r2SCAN+D3(BJ) gives orthorhombic NbW<sub>2</sub>MoSe<sub>8</sub> (No. 25) ((010) plane strained biaxially by -0.75%) a cell volume per atom of 20.6 Å^3/atom.
EAM (force field) predicts that WMo (Ama2) has a cell volume per atom of 16.6 Å^3/atom.
GGA-PBE gives trigonal Lu<sub>2</sub>ScCd<sub>9</sub> (No. 164) a cell volume per atom of 23.1 Å^3/atom.
PET-OMat-S (machine-learned potential) predicts that orthorhombic TiWO<sub>5</sub> (No. 31) ((100) plane strained biaxially by -0.75%) has a cell volume per atom of 13.4 Å^3/atom.
SevenNet-0+D3(BJ) (machine-learned potential) gives tetragonal CuAgI<sub>2</sub> (No. 115) a cell volume per atom of 30.0 Å^3/atom.
DFT-LDA gives Al3As2Sb (I-4m2) a cell volume per atom of 24.2 Å^3/atom.
GGA-PBEsol predicts that scheelite-type HfGeO<sub>4</sub> has a cell volume per atom of 10.2 Å^3/atom. When it is measured, the volume is 10.34 Å³/atom (diffraction).
GGA-PBEsol predicts that tetragonal Fe<sub>3</sub>Co<sub>2</sub>Pd (No. 123) has a cell volume per atom of 11.8 Å^3/atom.
GGA-PBEsol predicts that monoclinic GaAlO<sub>3</sub> (No. 8) ((001) plane strained biaxially by +1.5%) has a cell volume per atom of 10.2 Å^3/atom.
PBE+D3(BJ) gives rhombohedral CsLaNF (No. 160) (under uniaxial strain of -3% in the [11-20] direction) a cell volume per atom of 22.3 Å^3/atom.
GGA-PBEsol predicts that tetragonal WMoO<sub>6</sub> (No. 123) has a cell volume per atom of 13.7 Å^3/atom.
PET-OMat-S+D3(BJ) (machine-learned potential) predicts that γ-Mg<sub>2</sub>GeO<sub>4</sub> has a cell volume per atom of 10.2 Å^3/atom. Experimentally, it has a volume of 10.01 Å³/atom (diffraction).